Calculated properties

* Ti4VSiSb2 (I4/mcm): r2SCAN calculated density 6.31 g cm⁻³, decomposition energy (negative if stable) -8 meV atom⁻¹, E_coh 4.80 eV per atom, DOS at EF 0.80 per eV per atom
* ZrLa2O5 (Pnma, orthorhombic), (101)-oriented surface: r2SCAN ionization potential 5.2 eV
* ReSn4Hg3Ag8Se16 (P1, triclinic), (11-1)-oriented surface: r2SCAN+rVV10 specific surface energy 0.3 J m-2
* V6LiSe8 (P1, triclinic): r2SCAN+rVV10 formation energy -0.9 eV per atom
* Al4FeMn3 (I4/mmm, tetragonal): r2SCAN site magnetic moment (max.) 3.17 μ_B, μ_0M_s 0.00 T, absolute value of the spin polarization at EF 0.00 %, min(E_non-FM) − EFM -43 meV per magnetic atom
* ordered AgGa0.5Al0.5O2 (P2/m, monoclinic): r2SCAN atomic volume 11 Å^3/atom
* W2CuLi2O8 (P-1, triclinic): r2SCAN+U atomic volume 11 Å^3/atom; vs expt.: volume = 10.64 Å³/atom (diffraction)
* Al7Ag5Ca (Imm2, orthorhombic): r2SCAN K0 92 GPa
* La2BiMn6Rh7O24 (R-3): HSE06 atomic volume 11 Å^3/atom
* TcNb2Zr (Immm, orthorhombic), (112)-oriented surface: r2SCAN specific surface energy 2.3 J m-2
* BiSr6O8 (Fm-3m, cubic): r2SCAN K0 86 GPa
* Pd4GeAs (Pnma, orthorhombic): r2SCAN K0 155 GPa
* AlNaTe3 (P2_1/c, monoclinic): G₀W₀@r2SCAN quasi-particle gap from single-shot GW 2.16 eV
* AgCu2Lu2 (P4/mbm, tetragonal), neutral vacancy on the Cu sublattice (VCu), Cu-rich conditions: r2SCAN E_f 0.7 eV
* MoBiO4 (P-1, triclinic): HSE06 theoretical Eg (direct) 1.94 eV
* AlFeNb (Cmcm, orthorhombic): r2SCAN site magnetic moment (max.) 2.41 μ_B, μ_0M_s 0.00 T, absolute value of the spin polarization at EF 0.00 %, min(E_non-FM) − EFM -16 meV per magnetic atom